Within r²SCAN, CCl₄GdOY₃ (space group P3m1) is found to have a bulk modulus B of 26 GPa. B₄MnO₇ (space group Pmn2₁) was studied in r2SCAN+U, where its bulk modulus B equals 126 GPa. Within r²SCAN, MgFe3CuAs4 (space group P-43m) is found to have a bulk modulus B of 66 GPa. Fe₃MoO₆ (space group R3̄) was studied in r2SCAN+U, where its bulk modulus B equals 166 GPa. In the lab, H3InO3 (Im-3) shows a bulk modulus of 99 GPa. H₃InO₃ (space group R3̄) was studied in r2SCAN+rVV10, where its bulk modulus B equals 84 GPa. AlAs₃BaFeLi₂ (space group Pmmn) was studied in r²SCAN, where its bulk modulus B equals 53 GPa. MgO₈Si₂V₃ (space group Cmcm) was studied in r2SCAN+U, where its bulk modulus B equals 199 GPa. CuF₆Sr (space group P1̄) was studied in r²SCAN, where its bulk modulus B equals 53 GPa. LaMgSi₂ (space group I4₁/amd) was studied in r²SCAN, where its bulk modulus B equals 75 GPa. Within r2SCAN+U, B₆Mn₄O₁₂Te (space group I4̄3m) is found to have a bulk modulus B of 173 GPa. Within r2SCAN+U, CoFeGaO₇Sc₂ (space group Pmma) is found to have a bulk modulus B of 184 GPa. When La2O3 (P-3m1) is measured, the bulk modulus is 102 GPa (powder, high-pressure X-ray diffraction). Within r²SCAN, La₂O₃ (space group R3̄c) is found to have a bulk modulus B of 106 GPa. Within r2SCAN+rVV10, Al₈Fe₃NiPd₄ (space group Pm3̄m) is found to have a bulk modulus B of 160 GPa. Co₅Mn₂Sn (space group Amm2) was studied in r²SCAN, where its bulk modulus B equals 177 GPa. C₂GeHf₃ (space group R3̄m) was studied in r²SCAN, where its bulk modulus B equals 185 GPa. Within r²SCAN, Ga₂P₂PaTh₂ (space group R3̄m) is found to have a bulk modulus B of 108 GPa.